First-principles data

SCAN predicts that TaSi (P2_13, cubic) has a computed band gap of 0.00 eV.
HISS predicts that ordered Cd0.25Zn0.75O (Amm2, orthorhombic) has a computed band gap of 2.76 eV. When Cd0.25Zn0.75O (alloy, P63mc) is measured, the band gap is 2.46 eV (film, near-band-edge luminescence).
optB88-vdW predicts that Sn8PtCu (C222, orthorhombic) (remark: doubtful: it includes the strain energy of another functional's geometry) has an E_mix (ref. PtSn4 and CuSn4, both Ccce) of 3.883 meV atom⁻¹.
GGA-PBEsol gives chalcopyrite ZnGeN2 a B0 of 183 GPa.
r2SCAN+D3(BJ) predicts that AlCa2F8 (C2/m, monoclinic) has a near-Fermi-level density of states (DOS, window half-width ≈ 0.4 eV) of 1.045 states/eV per atom.
rVV10 gives Sc2CF2 (R-3m, rhombohedral) a formation energy from the elements of -2.55 eV atom⁻¹.
r²SCAN predicts that CuPt2W (P4/mmm, tetragonal) has an ab-plane electron-phonon resistivity at 300 K of 11.20 uOhm cm, a ρph(300 K) along c of 10.93 uOhm cm, an e-ph coupling constant of 0.362 and an electron mean free path at 300 K of 12.64 nm.
rev-vdW-DF2 predicts that ordered Sc0.5In0.5N (Pmmn, orthorhombic) has an effective mass of electrons of 0.86 m₀.
WC gives Pt2YLa (Amm2, orthorhombic) a near-Fermi-level density of states (DOS, window half-width ≈ 0.2 eV) of 0.673 states/eV per atom and a ⟨vF⟩ of 4.798 10⁵ m/s.
r2SCAN+rVV10 gives MnPtCaSi2 (I-4m2, tetragonal) a near-Fermi-level density of states (DOS, window half-width ≈ 0.2 eV) of 0.397 states/eV per atom, a DOS spin polarization near EF of 30.45 % and a maximum site-projected spin moment of 3.546 Bohr magnetons.
GGA-PBEsol predicts that ZnBa2Te2F2 (P-4m2, tetragonal) (sheared by +2.25% between the [001] and [100] axes) has an E_strained − E_unstrained of 1.245 meV atom⁻¹ and a τ of 0.687 GPa.
GGA-PBEsol gives InNi2Nb (P4/mmm, tetragonal) a C13 of 113.6 GPa, a C33 of 227.3 GPa, a C44 of 45.26 GPa, a direction-averaged ωp of 4.296 eV, a free-carrier plasma energy in the ab plane of 3.981 eV and an intraband plasma energy for polarisation parallel to the c axis of 4.866 eV.
GGA-PBEsol predicts that ordered Cd0.6Mg0.4Se0.2Te0.8 (I-4m2, tetragonal) (remark: without LO-TO splitting) has a maximum zone-center phonon frequency (no LO-TO splitting) of 268 1/cm.
PET-OMat-S (machine-learned potential) gives CuMn3Ni4 (Fmm2, orthorhombic) a B0 of 106 GPa.
GFN1-xTB (tight binding) gives RuCo2NiSi8 (P4/mmm) (remark: doubtful: it relaxed to a cell whose proportions differ from the given one's by over 8%) a cell volume per atom of 14.7 A^3/atom.
AM05 predicts that ZnTi2N MAX phase (under uniaxial strain of +2.4% in the [1-100] direction) has a near-Fermi-level density of states (DOS, window half-width ≈ 0.2 eV) of 0.528 states/eV per atom, an E_strained − E_unstrained of 5.748 meV atom⁻¹ and a uniaxial stress (tension positive) of 6.205 GPa.